DFT results

When the (11-20) surface plane of Cd2MgS4Zn [P3m1, No. 156] (8.0 Å film) is calculated with DFT (PBEsol), the theoretical band gap is 2.23 eV.

When Zn_Cd in AsCd2P3Sn2 [C2, No. 5] (1 in 8) is calculated with HSE06@PBE, the theoretical largest spacing between adjacent energy levels near the Fermi level is 0.850 eV and the theoretical energy gap between occupied and unoccupied states is 0.850 eV.

When the (11-20) surface plane of CdMg2O4Zn [P3m1, No. 156] (6.7 Å film) is calculated with PBEsol+D3 (remark: doubtful: it includes the strain energy of another functional's geometry), the surface formation energy is 1.41 J/m^2.

We ran DFT (PBE) on a neutral Sb vacancy in AlSb [F-43m] (32-atom cell) and found that its average outward breathing displacement of the defect's nearest neighbours is -0.306 Å and its max. displacement of host atoms is 0.306 Å.

When the (0 1 0) surface plane of AlGaN3Sc [Imm2, No. 44] (8.7 Å film) is calculated with DFT (PBEsol), the electron affinity χ is 2.67 eV.

We ran PET-OMat-S (machine-learned potential) on InP [P63/mmc] and found that its ΔE_f is 0.07 eV per atom. Experimentally, InP (F-43m) has a formation enthalpy of -75 kJ/mol (298 K, thermochemical tables).

When the (1 1 0) surface plane of B1 OSr (5.4 Å film) is calculated with DFT-LDA, the electron affinity χ is 2.16 eV. Experimentally, OSr (Fm-3m) has an electron affinity of 1 eV.

When GeLaPt [I4_1md, No. 109] is calculated with DFT (PBE), the ΔE_f is -1.09 eV per atom.

When a 2D slab of ordered Sn0.5Ge0.5Se2 [C2/m, No. 12] (1 layer) is calculated with PBE+D3(BJ), the ⟨d_NN⟩ is 2.612 Å, the thickness excluding van der Waals radii is 3.256 Å, the lattice parameter along the a axis is 3.708 Å and the cell length b is 12.83 Å.

When In_Mg in Ag3Mg [Cmmm, No. 65] (1 in 8) is calculated with DFT (PBE), the density of states N(E) averaged over approximately E_F ± 0.4 eV is 0.282 states/eV per atom.

When the (1 1 0) surface plane of B3 AlAs (16.1 Å film) is calculated with PBE+D3, the electron affinity χ is 4.34 eV. As measured, AlAs (zincblende, F-43m) has an electron affinity of 3.5 eV (298 K).

When the (001) surface of monoclinic HfO2 [P21/c] (5.2 Å film) is calculated with DFT (PBE), the electron affinity χ is 2.70 eV. When HfO2 (phase not stated) is measured, the electron affinity is 2.7 eV.

When Zr_Hf× (site 2 of 2) in ordered Hf0.8Zr0.2N [R-3m, No. 166] (30-atom cell) is calculated with AM05, the density of states N(E) averaged over approximately E_F ± 0.4 eV is 0.299 states/eV per atom.

When a neutral Fe-on-Sb antisite in FeSb2 [I4/mcm] (24-atom cell) is calculated with DFT (PBEsol), the density of states N(E) averaged over approximately E_F ± 0.4 eV is 0.840 states/eV per atom, the spin polarization near the Fermi level is -9.67 %, the total spin magnetic moment of the cell is 3.401 μ_B and the largest local spin magnetic moment μ_spin is 2.899 μ_B.

We ran PBE+D3(BJ) on a 2D slab of BrClO2V2 [Pmm2, No. 25] (1 layer) and found that its density of states at the Fermi level is 0.830 states/eV per atom, its spin polarization near the Fermi level is 100 % and its largest local spin magnetic moment μ_spin is 1.906 μ_B.

When TiW3Fe8 [P3m1] is calculated with r2SCAN meta-GGA, the density of states N(E) averaged over approximately E_F ± 0.4 eV is 1.309 states/eV per atom.

When the (1 1 0) surface plane of diamond-cubic Ge (10.2 Å film, hydrogen-capped) is calculated with DFT (PBE), the electron affinity χ is 3.82 eV.

We ran rSCAN on defect chalcopyrite CdGa2Se4 [I-4, No. 82] and found that its theoretical band gap is 1.77 eV. In experiments on it, the band gap is 2.43 eV (defect chalcopyrite, 298 K).

When Al5InN6 [P2/m, No. 10] is calculated with DFT (PBE), the theoretical largest spacing between adjacent energy levels near the Fermi level is 3.444 eV and the theoretical energy gap between occupied and unoccupied states is 3.444 eV.

When a sheet of TiS2 [P-3m1] (5 layers) is calculated with PBE+D3(BJ), the ⟨d_NN⟩ is 2.412 Å, the thickness excluding van der Waals radii is 25.15 Å and the average interlayer distance d is 5.568 Å.

We ran DFT (PBE) on HfMoSi [Pnma] and found that its ΔE_f is -0.70 eV per atom.

We ran DFT (PBEsol) on vanadium substituting for W (site 1 of 2) in CaO8SrW2 [I-4, No. 82] (1 in 4) and found that its total spin magnetic moment of the cell is 1 μ_B and its largest local spin magnetic moment μ_spin is 0.200 μ_B.

We ran rev-vdW-DF2 on a 2D slab of orthorhombic GeSe (2 layers) and found that its VBM depth below vacuum is 4.70 eV. Measurements on GeSe (orthorhombic (GeS-type, Pnma)) find an ionisation energy of 5.47 eV (photoemission).

We ran r2SCAN meta-GGA on the (0 1 0) surface plane of Ag2AlCu [Cm, No. 8] (8.9 Å film) and found that its density of states N(E) averaged over approximately E_F ± 0.2 eV is 0.310 states/eV per atom.